First-principles data

## trigonal Co3NiSn2 [#147]
r2SCAN meta-GGA results
cell volume per atom: 15.3 A^3/atom

## wurtzite-derived Mg2PN3
r2SCAN meta-GGA results
cell volume per atom: 10.8 A^3/atom
lab value: volume 10.87 Å³/atom (diffraction)

## tetragonal Li2Cd4BeSe6 [#82]
HSEsol results
cell volume per atom: 23.1 A^3/atom

## tetragonal Cr2NiIn [#99]
r2SCAN meta-GGA results
cell volume per atom: 14.7 A^3/atom

## LaNbS3 [Pnma]
r2SCAN+rVV10 results
cell volume per atom: 21.6 A^3/atom

## hexagonal TiN [#194]
r2SCAN meta-GGA results
cell volume per atom: 11.1 A^3/atom
lab value: TiN (Fm-3m): volume 9.49 Å³/atom (diffraction)

## orthorhombic Sr2AlSbO5 [#33]
r2SCAN meta-GGA results
cell volume per atom: 15.6 A^3/atom

## rhombohedral FeIn2Se3S [#160]
r2SCAN+rVV10 results
cell volume per atom: 25.4 A^3/atom

## tetragonal Sr2Y2CP2 [#99]
r2SCAN meta-GGA results
cell volume per atom: 28.8 A^3/atom

## BiScSnO5 [Pbam]
r2SCAN+rVV10 results
cell volume per atom: 13.3 A^3/atom

## orthorhombic Zr6MnRu3Al2O2 [#44]
r2SCAN meta-GGA results
cell volume per atom: 15.7 A^3/atom

## tetragonal NdYFe2B2 [#99]
r2SCAN meta-GGA results
cell volume per atom: 16.6 A^3/atom

## TaCoAs2 [Pnma]
GGA-PBEsol results
cell volume per atom: 15.7 A^3/atom

## simple cubic Bi [#221], treated as non-magnetic
r2SCAN+rVV10 results
cell volume per atom: 33.8 A^3/atom
lab value: Bi (R-3m): volume 35.39 Å³/atom (diffraction)

## monoclinic CuFeHf2O6 [#14]
r2SCAN+U results
cell volume per atom: 12.2 A^3/atom

## trigonal LiTiV2S4 [#164]
r2SCAN meta-GGA results
cell volume per atom: 15.8 A^3/atom